Formula  Symmetry  Method  Heat of formation [eV per atom]  experiment
Ti₃CP  #63  r²SCAN  -1.15  -
PbLiRbF₆  #163  r²SCAN+rVV10  -2.63  -
Cd₅Ag₅Li₂  #12  r²SCAN+rVV10  -0.13  -
Ga₃Ba₂Ge  #25  r²SCAN+rVV10  -0.64  -
β-Sr2CrO4  Pna21  r²SCAN+U  -2.80  -
layered perovskite Ta₂SrK₂O₇  -  r²SCAN+rVV10  -3.06  -
Rh₆BaSi₄  #187  r²SCAN  -0.83  -
Nd₂CaTe₄  #122  r²SCAN+rVV10  -1.76  -
Sc4Rh3Cu  Im-3m  r²SCAN  -0.85  -
PtLi  #187  r²SCAN  -0.64  -
IrIn16Ga15Sb32  Imm2  r²SCAN+rVV10  -0.16  -
GaCsS₂-mC16  -  r²SCAN  -1.25  -
In₄CdP₄S  #160  r²SCAN+rVV10  -0.43  -
PbSbO₂Cl  #63  r²SCAN+rVV10  -1.51  -
Ag2Ga2TeSe3  C2  HSE06+D3  -0.47  -
Al₂Ca₃O₆  #166  r²SCAN+rVV10  -3.24  Al2Ca3O6 (Pa-3): formation enthalpy = -861 kcal/mol (298 K)
Tc3Ni  Pm-3m  r²SCAN  -0.01  -
InAu₂Th₂  #127  r²SCAN  -0.72  -
NaCSO3F3  R-3  r²SCAN+rVV10  -1.75  -
B2 GaRu  #221  r²SCAN+rVV10  -0.34  formation enthalpy = -70.8 kJ/mol (powder, high-temperature direct synthesis calorimetry)
ordered TbSe₀.₅S₀.₅  #166  r²SCAN  -2.19  -
PbPd₅Se₂  #139  r²SCAN+rVV10  -0.32  -
ordered Ta₀.₅Nb₀.₅S₂  #6  r²SCAN+D4  -1.23  -
BiAu₂Sr₂  #127  r²SCAN+rVV10  -0.80  -